Pb4Cd2Se5Te (space group P-3m1) was studied in MACE-MPA-0 (machine-learned potential) (remark: without LO-TO splitting), where its highest phonon wavenumber at q = 0 (without LO–TO splitting) equals 166 cm⁻¹. Within PBEsol, Sn2GeSi9 (space group P3m1) (+2.4% uniaxial strain along [0001], other dimensions held) (remark: without LO-TO splitting) is found to have a highest phonon wavenumber at q = 0 (without LO–TO splitting) of 459 cm⁻¹. Within PBEsol, BeCd2ZnS4 (space group R3m) (uniaxially strained by +2.4% along [11-20], zero transverse strain) (remark: without LO-TO splitting) is found to have a highest phonon wavenumber at q = 0 (without LO–TO splitting) of 594 cm⁻¹. Within PET-OMat-S (machine-learned potential), Ca2AuPd (space group Fm-3m) (remark: without LO-TO splitting) is found to have a highest phonon wavenumber at q = 0 (without LO–TO splitting) of 202 cm⁻¹. Pb4CdTe5 (space group R-3m) was studied in r2SCAN (remark: without LO-TO splitting), where its highest phonon wavenumber at q = 0 (without LO–TO splitting) equals 120 cm⁻¹. Within PET-MAD-S 1.6 (machine-learned potential), K2Na4BiAs (space group Pmm2) (remark: without LO-TO splitting) is found to have a highest phonon wavenumber at q = 0 (without LO–TO splitting) of 204 cm⁻¹. Within r2SCAN, BeCu2SnSeS3 (space group P1) (pressure: 20 GPa) (remark: without LO-TO splitting) is found to have a highest phonon wavenumber at q = 0 (without LO–TO splitting) of 683 cm⁻¹. SrCu2 (space group I41/amd) was studied in PBEsol (remark: without LO-TO splitting), where its highest phonon wavenumber at q = 0 (without LO–TO splitting) equals 200 cm⁻¹. Within LDA, SrSiO3 (space group Pm-3m) (remark: without LO-TO splitting) is found to have a highest phonon wavenumber at q = 0 (without LO–TO splitting) of 650 cm⁻¹. Within PBEsol, Y3As2Bi (space group P-3m1) (+0.8% biaxial strain in the (0001) plane) (remark: without LO-TO splitting) is found to have a highest phonon wavenumber at q = 0 (without LO–TO splitting) of 197 cm⁻¹. Within PBEsol, Sr2CaPbTe4 (space group P2/m) (uniaxially strained by +1.5% along [001], zero transverse strain) (remark: without LO-TO splitting) is found to have a highest phonon wavenumber at q = 0 (without LO–TO splitting) of 173 cm⁻¹. Within PBEsol, BeTe (space group F-43m) (+1.12% shear strain between [110] and [001]) (remark: without LO-TO splitting) is found to have a highest phonon wavenumber at q = 0 (without LO–TO splitting) of 475 cm⁻¹. As measured, BeTe (F-43m) has a highest zone-centre phonon of 461 cm⁻¹ (film, Raman scattering). AlB2-type scandium diboride was studied in PBEsol (remark: without LO-TO splitting), where its highest phonon wavenumber at q = 0 (without LO–TO splitting) equals 768 cm⁻¹. Within SevenNet-0 (machine-learned potential), BaPtNiAs2 (space group I-4m2) (remark: without LO-TO splitting) is found to have a highest phonon wavenumber at q = 0 (without LO–TO splitting) of 196 cm⁻¹. Within PBEsol, Na3LiH4Se4 (space group P1) (remark: without LO-TO splitting) is found to have a highest phonon wavenumber at q = 0 (without LO–TO splitting) of 2278 cm⁻¹. Within HSE06, Sc2Zr2CoNiZn2 (space group I4mm) (pressure: 8 GPa) (remark: without LO-TO splitting) is found to have a highest phonon wavenumber at q = 0 (without LO–TO splitting) of 289 cm⁻¹.